[r²SCAN] monoclinic Hf₁₂O₂₃ (No. 8), no spin: mean atomic volume = 14.3 Å³/atom
[r2SCAN+rVV10] tetragonal Li₂CdSiS₄ (No. 121): mean atomic volume = 18.9 Å³/atom
[r2SCAN+rVV10] orthorhombic Ba₂SnTe₄ (No. 55): mean atomic volume = 38.5 Å³/atom
[r²SCAN] monoclinic Li₇BiSe₂ (No. 12): mean atomic volume = 18.5 Å³/atom
[r2SCAN+U] orthorhombic Cu(NO₃)₂ (No. 61): mean atomic volume = 11.6 Å³/atom [measured: Cu(NO3)2 (Pmn21): volume = 12.92 Å³/atom (diffraction)]
[r²SCAN] ZrCo2Si2 (Pbcm): mean atomic volume = 13.0 Å³/atom
[r2SCAN+rVV10] orthorhombic Ba₂BiInSe₅ (No. 36): mean atomic volume = 30.4 Å³/atom [measured: volume = 30.29 Å³/atom (293 K, diffraction)]
[r2SCAN0] anatase-type ZrO₂: mean atomic volume = 14.2 Å³/atom [measured: ZrO2 (P21/c): volume = 11.73 Å³/atom (298 K, diffraction)]